Calculated properties

Compound	Space group	Case	Theory	Remark	Result	measured
Au2Ag3Pd5Mg2	Cm, #8	-	DFT (PBEsol)	-	average volume per atom 15.8 Å^3/atom	-
ZnMnPb2O2SeS	P3m1, #156	-	HSE06 hybrid DFT	-	average volume per atom 20.7 Å^3/atom	-
CB4Cl6O	R3m, #160	at 1 GPa	GW (G0W0@HSE06)	-	theoretical electronic band gap 7.18 eV	-
B7N5P2	R3m	+1.5% biaxial strain in the (11-20) plane, other dimensions held	BEEF-vdW	-	density of states within about 0.4 eV of the Fermi energy 0.050 states/eV per atom	-
MgP4O8	P-1	-	HSE06 hybrid DFT	-	formation energy -1.49 eV atom⁻¹	-
Sn3Br4I2	P-3m1, #164	-	r2SCAN meta-GGA	doubtful	hole eff. mass (directional harmonic avg.) 1.442 m_0	-
CO2 (carbon dioxide)	Pnma, #62	at 4 GPa	PET-MAD-S 1.6+D3(BJ) (machine-learned potential)	-	average volume per atom 11.4 Å^3/atom	CO2 (Pa-3) at ambient pressure: volume 14.82 Å³/atom (150 K, diffraction)
MoW2ZrSe3S5	Pm, #6	-0.5% axial strain in the [100] direction	GAM	-	density of states within about 0.4 eV of the Fermi energy 0.301 states/eV per atom	-
Zr4TaN4	I4/m	-	PET-OMAD-S (machine-learned potential)	-	Hill shear modulus 109.8 GPa; Hill Young's modulus EH 282.7 GPa; elastic constant C11 404.0 GPa; elastic constant C12 165.1 GPa; elastic constant C13 106.2 GPa; elastic constant C33 429.2 GPa	-
MnB4 (manganese tetraboride)	Pnnm, #58	+2.25% axial strain in the [100] direction	r2SCAN meta-GGA	doubtful: two programs disagree under PBEsol	imaginary refractive index (589 nm) 1.392	-
ZrMoNi2Si4	P4mm	-	DFT (PBEsol)	-	formation energy -0.62 eV atom⁻¹	-
RhFeBaO6	P312, #149	-	MACE-MPA-0 (machine-learned potential)	-	lowest zone-center optical phonon frequency (negative if imaginary) 84.10 cm⁻¹	-
Ti2Al2O7	C2/c, #15	at 3 GPa	DD-RSH-CAM	-	theoretical direct gap Eg,dir 7.116 eV	-
Mo2As3	C2/m, #12	(001) in-plane biaxial strain of +1.6%, no out-of-plane cell relaxation	PET-MAD-S 1.6 (machine-learned potential)	-	strain energy 7.298 meV per atom; average in-plane stress (σxx + σyy)/2 (tensile > 0) 4.041 GPa	-
In12Mn	Im-3, #204	at 1 GPa	PET-OMat-S (machine-learned potential)	-	average volume per atom 25.4 Å^3/atom	-
ScTlF6	R-3, #148	-	DFT (PBEsol)	-	bulk elastic modulus 11 GPa	-
Ta2O5	P-1	-	GW (G0W0@HSE06)	-	theoretical direct gap Eg,dir 5.762 eV	Ta2O5 (Amm2): band gap 4.0 eV (powder, diffuse reflectance)
Cr2Sc2Ba3As2O5	I4/mmm, #139	under biaxial strain of -1% in the (100) plane	r2SCAN meta-GGA	-	magnetization M 0.00 μB/atom	-
Mo3ZrSe6Te2	P3m1, #156	-	r2SCAN+rVV10	-	density of states within about 0.4 eV of the Fermi energy 0.510 states/eV per atom	-
Mo5VTa2	I4/mmm, #139	-	r2SCAN meta-GGA	-	density of states within about 0.2 eV of the Fermi energy 0.509 states/eV per atom; Hill shear modulus 97.33 GPa; Hill Young's modulus EH 258.2 GPa; elastic constant C11 367.6 GPa; elastic constant C12 220.9 GPa; elastic constant C13 156.6 GPa	-
Bi3ScSb2Te9	P3m1, #156	-0.5% axial strain in the [11-20] direction	rev-vdW-DF2	-	average volume per atom 33.2 Å^3/atom	-
C22H10Cl4N2	P-1, #2	at 2 GPa	optB86b-vdW	-	theoretical direct gap Eg,dir 1.335 eV	-
SnScBr5	Immm, #71	-	r2SCAN meta-GGA	-	average volume per atom 36.0 Å^3/atom	-
Sr2ZrSnO6	Fm-3m	-	LDA+U	-	average volume per atom 13.5 Å^3/atom	-